Hf2Ni (I4/mcm): calculated and measured properties

Lattice constant a
- calculated, DFT-PBEsol: 6.349 Å
- calculated, DFT-r2SCAN: 6.362 Å
- experiment: 6.405 Å

Volume
- calculated, DFT-HSE06: 17.98 Å³/atom
- calculated, DFT-r2SCAN: 17.72 Å³/atom
- calculated, DFT-PBE: 17.95 Å³/atom
- calculated, DFT-PBEsol: 17.26 Å³/atom
- calculated, SevenNet-l3i5 (machine-learned potential): 17.89 Å³/atom
- calculated, PET-OMat-S (machine-learned potential): 17.85 Å³/atom
- calculated, HSE12s: 18.01 Å³/atom
- calculated, r2SCAN+SOC: 17.68 Å³/atom
- calculated, DFT (LDA): 16.65 Å³/atom
- calculated, vdW-DF-cx: 17.41 Å³/atom
- calculated, SCAN+rVV10: 17.03 Å³/atom
- calculated, r2SCAN+rVV10: 17.51 Å³/atom
- calculated, MACE-MPA-0 (machine-learned potential): 18.01 Å³/atom
- calculated, SevenNet-0 (machine-learned potential): 17.89 Å³/atom
- experiment: 17.95 Å³/atom (diffraction)

Band gap
- calculated, MS-PBEl: 0.00 eV
- calculated, WC: 0.00 eV
- calculated, DFT-HSE06: 0.00 eV
- calculated, PBEsol+DMFT: 0.00 eV
- calculated, vdW-DF-cx: 0.00 eV
- calculated, SCAN+rVV10: 0.00 eV
- calculated, DFT-r2SCAN: 0.00 eV
- calculated, TM: 0.00 eV
- calculated, DFT (LDA): 0.00 eV
- calculated, DFT-PBE: 0.00 eV
- calculated, MS2: 0.00 eV
- calculated, TPSS: 0.00 eV
- calculated, r2SCAN+rVV10: 0.00 eV
- calculated, DFT-PBEsol: 0.00 eV
- experiment: 0 eV (C16, a metal, no gap)